DFT results

TaV2Si6 [No. 21] by r2SCAN meta-GGA -> V/N 13 Å3/atom
BaSrTl4S4 [No. 10] by r2SCAN+rVV10+SOC -> V/N 30 Å3/atom
ordered Hf1.75Ti1.25N4 [No. 6] by PET-OMAD-S+D3(BJ) (machine-learned potential) -> V/N 11 Å3/atom
delta-WN by r2SCAN meta-GGA -> V/N 10 Å3/atom; vs expt.: volume 10.23 Å³/atom (diffraction)